Ti2 V4 W3 in #164, (10-10) facet, 11.3 Å film by HSE06 -> calculated band gap 0.0 eV
RbMgCrBr6, (11-20) film, about 10 Å thick, with I for the outermost Br by PBEsol -> calculated band gap 0.7 eV
H1 K1 O1 in #14 by HSE06 -> calculated band gap 5.4 eV
Cu4 Ge2 Mn3, slab model of the (10-10) surface, about 12 Å thick (on the ordered crystal's own axes), with Ni for the outermost Cu by HSE06 -> calculated band gap 0.0 eV
In2AlN3 in I-4m2, (100) surface, 5.1 Å film by HSE06 -> calculated band gap 1.4 eV
Cu1 Sr1, slab model of the (11-20) surface, about 8 Å thick, with Li for the outermost Cu by HSEsol -> calculated band gap 0.0 eV
Rb2 Se4 Sn2 Sr1 in #12, (010) facet, 8.4 Å film by r2SCAN -> calculated band gap 1.6 eV
Pt1 S4 Te1 in #2 by AK13 -> calculated band gap 0.8 eV
stibnite (antimony trisulfide) by r2SCAN+D4 -> calculated band gap 1.5 eV; vs measured: band gap 1.7 eV (orthorhombic stibnite, single crystal, optical absorption)
Mn1 Pd8 V2, slab model of the (100) surface, about 13 Å thick (on the ordered crystal's own axes), with Ag for the outermost Pd by PBEsol+DMFT -> calculated band gap 0.0 eV
S4 Sn1 W1 in #12, atomically thin sheet, 1 layer by r2SCAN+rVV10 -> calculated band gap 0.0 eV
Ag2PdSnF8 in P-1, (110) surface, 11.2 Å film by HSE06 -> calculated band gap 2.9 eV
Ca5 Mg1 S6 in #12 by PBE0 -> calculated band gap 4.2 eV
Ag1 Li5 O4 in #12 by GW (G0W0@r2SCAN) -> calculated band gap 3.8 eV
Lu1 Pb2 in #139, (001) facet, 11.0 Å film by HSE06 -> calculated band gap 0.0 eV
F2 Fr2 H2 Ni1 in #69 by r2SCAN -> calculated band gap 1.5 eV
Zr4NiGe in I422 by HSEsol -> calculated band gap 0.0 eV
PtSe2 in Pa-3 by HISS -> calculated band gap 0.0 eV; vs measured: PtSe2 (1T, P-3m1): band gap 0.62 eV (film, bilayer, scanning tunneling spectroscopy)
MgPb4Se5 in C2/m, (100) surface, 18.3 Å film by HSE06 -> calculated band gap 1.4 eV
C1 P1 Zr3 in #63, (100) facet, 3.4 Å film by vdW-DF3-opt2 -> calculated band gap 0.0 eV
MnPtCuAl in F-43m, (110) surface, 4.2 Å film by HSE06 -> calculated band gap 0.0 eV
tolovkite (IrSbS) in #198, (001) facet, 9.0 Å film by HSE06 -> calculated band gap 0.8 eV
Be1 C1 N2 in #122, (110) facet, 5.4 Å film by r2SCAN -> calculated band gap 5.3 eV
Ag1 Ca3 Pd2 in #123, (110) facet, 10.0 Å film by r2SCAN+SOC -> calculated band gap 0.0 eV